Simulation summary

compound & space group & functional & remark & result & observed \\
\hline
V$_{2}$CuSi & P4/mmm, No. 123 & PET-OMat-S (machine-learned potential) & without LO-TO splitting & highest zone-center phonon frequency 347 cm-1 & - \\
MgMoO4 & I41/amd & rVV10 & - & volume 12.8 Å³/atom & MgMoO4 (C2/m): volume = 13.23 Å³/atom (293 K, diffraction) \\